Computed values

Calculations on SiGe (space group Pmma) with DFT (PBE) yield a calculated minimum direct band gap of 0.602 eV. With DFT (PBE), we obtain for In3La3TlGa2 (space group P-6, hexagonal) a ρ_calc of 7.439 g/cc, a mean nearest-neighbour distance of 3.028 Å, an a-axis length of 7.857 Å, a unit-cell parameter c of 4.614 Å and a mean distance between the indium site and the 12 closest atoms of 3.361 Å. Calculations on AuCu5Sn6 (space group P-3m1, trigonal) (under biaxial strain of -3% in the (10-10) plane) with DFT (PBEsol) yield a unit-cell parameter c of 14.77 Å, a ρ_calc of 9.210 g/cc, a mean nearest-neighbour distance of 2.553 Å, a shortest Cu–neighbor distance in the first coordination shell of 2.396 Å, a longest Cu–neighbour distance in the first coordination sphere of 2.701 Å and a lattice strain Δd/d0 of the (10-10) planes of 3.205 %. Calculations on MnCoPt3Pd3 (space group P-4m2, tetragonal) (ε_[001] = -3.6%, uniaxial) with revTPSS yield a magnetic moment per atom of 0.95 Bohr magnetons per atom. With PBE+D3(BJ), we obtain for Tl4Ga4S3Se5 (space group P3m1, trigonal) (under biaxial strain of -2% in the (0001) plane) a lattice strain Δd/d0 of the (0001) planes of 1.240 %. With Stillinger-Weber (force field), we obtain for Hg2SeTe (space group P3m1) a modulus of rigidity (Hill average) of 16.06 GPa, a Young's modulus (Voigt–Reuss–Hill average) of 43.20 GPa, a C11 of 68.78 GPa, a C12 of 36.81 GPa, a C13 of 33.33 GPa and a C33 of 72.71 GPa. With DFT (LDA), we obtain for V3NbC3Si (space group Immm, orthorhombic) a density of states within about 0.2 eV of the Fermi energy of 0.652 states/eV per atom. With DFT (PBEsol), we obtain for GaAl5N6 (space group Pm, monoclinic) (remark: doubtful) an effective mass of electrons of 0.37 m₀. Calculations on B2NP (space group Pmm2, orthorhombic) with PET-OMat-S (machine-learned potential) (remark: doubtful: it includes the strain energy of another functional's geometry) yield a formation enthalpy of -0.26 eV per atom. Calculations on MgZn5O6 (space group P31m, trigonal) with DFT (PBE) yield a calculated minimum direct band gap of 1.140 eV. With PET-OMat-S (machine-learned potential), we obtain for TiNiGe2Si2 (space group C2, monoclinic) (remark: without LO-TO splitting) a top zone-centre optical mode of 398 cm⁻¹. With DFT (PBE), we obtain for hexagonal gallium monophosphide (under biaxial strain of +2% in the (0001) plane) a minimum optical phonon frequency ω_min at the Γ point (imaginary modes negative) of 77.36 cm⁻¹. Calculations on zinc monosulfide (space group P6_3mc, hexagonal) with DFT (PBEsol) yield a volume per atom of 19.2 Å³/atom. In the lab, it shows a volume of 19.78 Å³/atom (16-layer polytype, diffraction). With DFT (PBE), we obtain for Sr2TiPbO6 (space group Fm-3m) a calculated minimum direct band gap of 1.719 eV. With vdW-DF-cx, we obtain for LaYC2I2 (space group Cm) (+1.2% biaxial strain in the (001) plane) a density of states within about 0.2 eV of the Fermi energy of 0.296 states/eV per atom, an E(ε) − E(0) of 1.913 meV/atom and a half-trace of the in-plane stress tensor (compression negative) of 0.978 GPa. Calculations on a sheet of zirconium(IV) selenide (+6% in-plane uniaxial strain perpendicular to the shortest lattice vector) with PET-MAD-S 1.6+D3(BJ) (machine-learned potential) (remark: without LO-TO splitting) yield a top zone-centre optical mode of 243 cm⁻¹. Calculations on BiFeTa2O8 (space group Cm, monoclinic) (+2% axial strain along [010] at fixed cross-section) with PBE+U yield a magnetic moment per atom of 0.42 Bohr magnetons per atom. Calculations on TiHfCN (space group P4/mmm, tetragonal) (-2.4% (100) biaxial strain, out-of-plane dimension fixed) with LAK yield a calculated band gap of 0.00 eV. With PBE0@PBE, we obtain for La2HfN2S2 (space group P-6m2, hexagonal) a calculated minimum direct band gap of 1.769 eV. With RPBE, we obtain for ordered Ge0.25Si0.75 (space group P-4m2, tetragonal) (lattice parameters set to SnSi3 values) a calculated band gap of 0.49 eV. Calculations on magnesium metagermanate (space group I4/mcm, tetragonal) (5 GPa) with rigid-ion Morse (force field) yield a volume per atom of 9.6 Å³/atom. In the lab, MgGeO3 (C2/c) at ambient pressure shows a volume of 10.88 Å³/atom (293 K, diffraction). With PBE+D3(BJ), we obtain for MgCdZn4O6 (space group Cm, monoclinic) (sheared by +5.4% between the [001] and [010] axes) a calculated minimum direct band gap of 0.786 eV. Calculations on HgSiNP (space group P3m1, trigonal) (+1.5% axial strain along [11-20] at fixed cross-section) with DFT (PBE) (remark: without LO-TO splitting) yield a top zone-centre optical mode of 907 cm⁻¹. Calculations on In7P6As (space group R3m) (+1.6% biaxial strain in the (0001) plane) with DFT (PBEsol) yield an E(ε) − E(0) of 5.345 meV/atom and a half-trace of the in-plane stress tensor (compression negative) of 2.049 GPa. With rev-vdW-DF2, we obtain for BN (space group P-6m2) (started as P-6m2) a bulk modulus B0 of 140 GPa. Experimentally, BN (cubic, F-43m) has a bulk modulus of 370 GPa. With hybrid DFT (HSE06), we obtain for copper aluminium disulphide (space group I-42d, tetragonal) (lattice parameters set to CuAlSe2 values) a calculated minimum direct band gap of 2.364 eV. Experiment gives unstrained CuAlS2 (chalcopyrite, I-42d) a band gap of 3.5 eV. With DFT (PBEsol), we obtain for Pb2Al (space group I4/mmm, tetragonal) a density of states within about 0.2 eV of the Fermi energy of 0.597 states/eV per atom. Calculations on W4Mo3 (space group C2/m, monoclinic) (ε_[001] = -0.75%, uniaxial) with DFT (PBEsol) yield a volume per atom of 15.5 Å³/atom. With PBE0, we obtain for CdHg2ZnS4 (space group Amm2, orthorhombic) a calculated minimum direct band gap of 2.083 eV. With DFT (PBEsol), we obtain for CuSi4 (space group Ccce) (on the lattice of AuSi4) a density of states within about 0.4 eV of the Fermi energy of 0.356 states/eV per atom. With PET-OMAD-S (machine-learned potential), we obtain for zinc germanium dinitride (space group R3m, rhombohedral) (under biaxial strain of +1.6% in the (0001) plane) a volume per atom of 11.8 Å³/atom. In the lab, unstrained ZnGeN2 (Pna21) shows a volume of 11.40 Å³/atom (diffraction). Calculations on HfRuN2 (space group P-6m2) (on the lattice of HfZrN2) with DFT (PBE) yield a mean nearest-neighbour distance of 2.280 Å and a mean distance between the ruthenium site and the 6 closest atoms of 2.300 Å.